Crystal  Symmetry  Case  Method  Remark  Highest optical phonon frequency at Γ [cm⁻¹]  experiment
rhombohedral SnMgN2  R3m  -  PW91  without LO-TO splitting  632  -
trigonal ZnCdO2  P3m1  at the lattice parameters of MgZnO2  MACE-MPA-0 (machine-learned potential)  without LO-TO splitting  641  -
ZrPtS2Se2  -  sheet, -0.75% biaxial strain in its plane  PET-OMat-S (machine-learned potential)  without LO-TO splitting  362  -
hexagonal K3Sb  -  under biaxial strain of +2% in the (0001) plane  DFT-LDA  without LO-TO splitting  140  -
rhombohedral In3YN4  R-3m  at the lattice parameters of YSc3N4  MACE-MPA-0 (machine-learned potential)  without LO-TO splitting  553  -
orthorhombic PdTiSi2  Pmc2_1  -  SevenNet-l3i5 (machine-learned potential)  doubtful: it relaxed to a cell whose proportions differ from the given one's by over 8%; without LO-TO splitting  435  -
orthorhombic Li2S3  Cmc2_1  -  PET-MAD-S 1.6 (machine-learned potential)  without LO-TO splitting  481  -
MoSSe  -  sheet, +1% biaxial strain in its plane  r2SCAN meta-GGA  without LO-TO splitting  436  -
orthorhombic WVTaN3  Amm2  -  PET-OMAD-S (machine-learned potential)  without LO-TO splitting  607  -
tetragonal PbTiO3  P4mm  +1.2% biaxial strain in the (100) plane  DFT (PBE)  without LO-TO splitting  756  unstrained PbTiO3 (tetragonal, P4mm): highest zone-centre phonon 794 cm⁻¹ (single crystal, A1(LO3) mode, Raman)
zinc-blende GaP  -  -  PET-MAD-S 1.6 (machine-learned potential)  without LO-TO splitting  351  highest zone-centre phonon 367.3 cm⁻¹ (zinc blende, 300 K, Raman scattering)
LiNbO3-type TaLiO3  -  under biaxial strain of -1.2% in the (0001) plane  DFT (PBE)  without LO-TO splitting  891  -